compound & symmetry & system & measured & theory & remark & result \\
\hline
B2Sb3N4P & I-4m2 & - & - & PBEsol+D3(BJ) & - & density of states within about 0.2 eV of the Fermi energy 0.244 states/eV per atom \\
Mn3Pt2Fe3 & R-3m & - & - & DFT-HSE06 & not the ground state & mean atomic volume 14.8 A^3/atom \\
W2CoNi2Si4 & P3m1 & - & - & SCAN & doubtful: it includes the strain energy of another functional's geometry & E_f -0.01 eV/atom \\
Fe3Sn & Pm-3n & - & - & PET-OMat-S (machine-learned potential) & - & lowest ω_opt(Γ) (< 0 if imaginary) 50.10 1/cm \\
Sc3CuSiSe7 & P63 & - & - & DFT-PBEsol & - & reciprocal of the direction-averaged inverse hole effective mass 0.521 m_0 \\
MgZrBi & P4/nmm & - & - & SG4 & - & lowest ω_opt(Γ) (< 0 if imaginary) 64.56 1/cm \\
ordered Si0.5Ge0.5 & P-6m2 & -1.5% biaxial strain in the (10-10) plane & Si0.5Ge0.5 (diamond-type random alloy, Fd-3m): highest zone-centre phonon = 490 cm⁻¹ (film, 300 K, Raman scattering) & DFT-r2SCAN & without LO-TO splitting & highest Γ-point phonon frequency 485 1/cm \\
TiSnS2Se2 & P-3m1 & - & - & v2-sregTM & - & theoretical smallest direct gap 0.405 eV \\
Fe2Ni12GaGe & I4/mmm & - & - & PBEsol+DMFT & - & maximum PM-phase persistent d-shell moment 2.544 Bohr magnetons; maximum instantaneous local moment of a d shell 2.771 Bohr magnetons \\
RuCo5Cu2 & P-6m2 & - & - & GAM & - & magnetic moment 1.16 Bohr magnetons per atom \\
MgC2 (magnesium acetylide) & P42/mnm & +1.6% biaxial strain in the (001) plane, other dimensions held & - & PET-OMAD-S (machine-learned potential) & - & energy relative to the unstrained structure 4.958 meV/atom; ⟨σ∥⟩ (tension positive) 3.751 GPa \\
FeTlO3 & R-3 & +0.75% shear strain between [1-100] and [11-20] & - & DFT-HSE06 & - & theoretical band gap Eg 0.00 eV \\
VGe2 & P6222 & +3.6% biaxial strain in the (11-20) plane & - & DFT-r2SCAN & - & mean atomic volume 15.2 A^3/atom \\
Zr5Co & Cmmm & - & - & DFT-PBEsol & - & density of states within about 0.2 eV of the Fermi energy 1.300 states/eV per atom \\
LiAg2NbSe4 & P-42m & - & - & DFT-r2SCAN & - & mean atomic volume 30.0 A^3/atom \\
V5Mo4 & P-3m1 & on the lattice of Nb5Mo4 & - & DFT-PBEsol & - & density of states within about 0.2 eV of the Fermi energy 1.162 states/eV per atom \\
BaCeCo2O6 & P4/mmm & at 4 GPa & - & DFT-PBEsol & - & a-axis lattice constant 3.753 Å; c-axis lattice parameter 7.554 Å; density 7.665 g/cm3; average nearest-neighbor distance 2.027 Å; shortest bond length from O to its first coordination sphere 1.888 Å; maximum distance from O to its first-shell neighbors 1.893 Å \\
V3MnO8 & Cm & - & - & PET-OMat-S (machine-learned potential) & - & mean atomic volume 12.1 A^3/atom \\
Pd2Pb & P63/mmc & -1% biaxial strain in the (0001) plane & - & DFT-PBEsol & - & energy relative to the unstrained structure 3.253 meV/atom; ⟨σ∥⟩ (tension positive) -3.027 GPa \\
CuVF6 & R-3 & - & - & PET-MAD-S 1.6+D3(BJ) (machine-learned potential) & - & shear modulus (VRH average) 17.09 GPa; Young's modulus E in the Hill approximation 44.65 GPa; elastic stiffness c11 56.31 GPa; elastic stiffness c12 18.43 GPa; elastic stiffness c13 31.55 GPa; elastic stiffness c33 83.92 GPa \\
GaB5P6 & P3m1 & +3% biaxial strain in the (10-10) plane & - & SevenNet-l3i5 (machine-learned potential) & - & mean atomic volume 13.1 A^3/atom \\
rhombohedral lanthanum orthoferrite & - & +2% uniaxial strain along [11-20], other dimensions held & - & DFT-PBEsol & doubtful & uniaxial tensile stress (negative in compression) 4.771 GPa \\
Li4NiPtSe4 & Cm & - & - & DFT-r2SCAN & doubtful: it includes the strain energy of another functional's geometry & E_f -0.90 eV/atom \\
AgGaSnSe4 & Imma & - & - & PET-OMat-S (machine-learned potential) & - & lowest ω_opt(Γ) (< 0 if imaginary) 43.43 1/cm \\